Computed values

## hexagonal CoSb6Te2 (P-62m)
GGA-PBEsol results
total density of states (TDOS) at E_F: 0.638 states/eV per atom

## tetragonal AlAsGa2P4 (P-4m2), lattice parameters set to InGa2AlP4 values
GGA-PBEsol results
total density of states (TDOS) at E_F: 0.163 states/eV per atom

## tetragonal CrO6W (P4/mmm), under 3 GPa pressure
GGA-PBEsol results
remark: doubtful
total density of states (TDOS) at E_F: 0.579 states/eV per atom

## rhombohedral NZr3 (R-3c)
BLYP results
total density of states (TDOS) at E_F: 0.875 states/eV per atom

## monoclinic AuCuPd (P2/m), shear strain of +1.2% between the [100] and [010] directions
GGA-PBE results
total density of states (TDOS) at E_F: 0.330 states/eV per atom

## tetragonal GeRuSi3W (P4mm)
GGA-PBEsol results
total density of states (TDOS) at E_F: 0.445 states/eV per atom

## trigonal COPbV (P3m1)
r²SCAN results
total density of states (TDOS) at E_F: 0.168 states/eV per atom
Fermi velocity averaged over the Fermi surface: 6.238 10⁵ m/s

## monoclinic NiPdSi2 (P2_1), under 4 GPa pressure
GGA-PBEsol results
total density of states (TDOS) at E_F: 0.252 states/eV per atom

## trigonal ordered ReSe1.5Te0.5 (P3m1)
LDA results
total density of states (TDOS) at E_F: 0.826 states/eV per atom
max. atomic spin moment m_s: 0.000 μ_B

## rock-salt TiN (Fm-3m)
LDA results
total density of states (TDOS) at E_F: 0.400 states/eV per atom
Fermi velocity averaged over the Fermi surface: 7.462 10⁵ m/s
Hill shear modulus: 211.3 GPa
Young's modulus (Voigt–Reuss–Hill average): 518.2 GPa
c11: 686.9 GPa
c12: 129.7 GPa
measured: shear modulus 173 GPa (Brillouin scattering), Young's modulus 440 GPa, C11 625 GPa (cubic), C12 165 GPa (cubic)

## tetragonal CGeSn2 (P-4m2), under 3 GPa pressure
r²SCAN results
total density of states (TDOS) at E_F: 0.087 states/eV per atom

## trigonal Ge2InScTe5 (P3m1), (0001) in-plane biaxial strain of +1%
r2SCAN+rVV10 results
total density of states (TDOS) at E_F: 0.066 states/eV per atom

## cubic O6Sr2TaTi (Fm-3m)
GGA-PBE results
total density of states (TDOS) at E_F: 0.212 states/eV per atom

## Ge2Ga2Te5 (P-3m1), at 3 GPa
r²SCAN results
total density of states (TDOS) at E_F: 0.319 states/eV per atom

## CrMn3Te4 (C2/m)
optB88-vdW results
total density of states (TDOS) at E_F: 0.444 states/eV per atom
degree of spin polarisation around E_F: -70.12 %
max. atomic spin moment m_s: 4.024 μ_B

## C15 Co2Ti, uniaxial strain ∥ [001]: +3%, transverse dimensions constant
GGA-PBE results
total density of states (TDOS) at E_F: 1.586 states/eV per atom
ΔE vs. the undeformed cell: 11.01 meV per atom
uniaxial stress (tension positive): 9.014 GPa

## rhombohedral NiTe2Zn (R3m)
GGA-PBE results
total density of states (TDOS) at E_F: 0.713 states/eV per atom
Fermi velocity averaged over the Fermi surface: 5.114 10⁵ m/s

## monoclinic Ge4Ni3Pd (Pm), under 10 GPa pressure
r²SCAN results
total density of states (TDOS) at E_F: 0.234 states/eV per atom

## hexagonal AgLaO2 (P-6m2), (0001) in-plane biaxial strain of -1.5%
GGA-PBEsol results
total density of states (TDOS) at E_F: 0.052 states/eV per atom
ΔE vs. the undeformed cell: 4.765 meV per atom
average in-plane stress (tensile positive): -3.075 GPa

## tetragonal CoNiRu (I4mm)
LDA results
total density of states (TDOS) at E_F: 1.480 states/eV per atom
Fermi velocity averaged over the Fermi surface: 2.942 10⁵ m/s
degree of spin polarisation around E_F: -4.68 %
max. atomic spin moment m_s: 0.849 μ_B

## WCrN2 (P3m1)
LDA results
remark: doubtful
total density of states (TDOS) at E_F: 0.543 states/eV per atom

## PdPtCu6 (Fm-3m)
GGA-PBE results
total density of states (TDOS) at E_F: 0.406 states/eV per atom

## rocksalt CV (Fm-3m)
RPBE results
total density of states (TDOS) at E_F: 0.592 states/eV per atom
Fermi velocity averaged over the Fermi surface: 4.479 10⁵ m/s

## rhombohedral C2NbSc (R-3m), (0001) in-plane biaxial strain of +1%
AM05 results
total density of states (TDOS) at E_F: 0.164 states/eV per atom
Fermi velocity averaged over the Fermi surface: 5.261 10⁵ m/s

## tetragonal InN2Y (P4/mmm)
GGA-PBEsol results
total density of states (TDOS) at E_F: 0.018 states/eV per atom

## cubic CTi
GGA-PBE results
total density of states (TDOS) at E_F: 0.152 states/eV per atom
Fermi velocity averaged over the Fermi surface: 5.667 10⁵ m/s

## monoclinic PtSe4Sn (C2/m)
LDA (VWN) results
total density of states (TDOS) at E_F: 0.132 states/eV per atom

## rhombohedral ordered FeGe0.25Si0.75 (R3), under biaxial strain of +3% in the (0001) plane, other dimensions fixed
GGA-PBE results
remark: doubtful
total density of states (TDOS) at E_F: 0.821 states/eV per atom

## trigonal AgInS2 (P3m1)
GGA-PBEsol results
total density of states (TDOS) at E_F: 0.211 states/eV per atom
Fermi velocity averaged over the Fermi surface: 2.188 10⁵ m/s

## NaCl-type AsTb
GGA-PBEsol results
total density of states (TDOS) at E_F: 2.513 states/eV per atom
Fermi velocity averaged over the Fermi surface: 0.500 10⁵ m/s
degree of spin polarisation around E_F: -94.96 %
max. atomic spin moment m_s: 5.802 μ_B
measured: ordered moment 7.7 μB (powder, for Tb, neutron diffraction)

## cubic NNb (Fm-3m)
GGA-PBE results
total density of states (TDOS) at E_F: 0.436 states/eV per atom
Fermi velocity averaged over the Fermi surface: 8.860 10⁵ m/s
ΔE (vs. P63/mmc phase): 155.2 meV per atom

## Br4FeMn, two-dimensional crystal
GGA-PBE results
total density of states (TDOS) at E_F: 0.769 states/eV per atom
degree of spin polarisation around E_F: -100 %
max. atomic spin moment m_s: 4.422 μ_B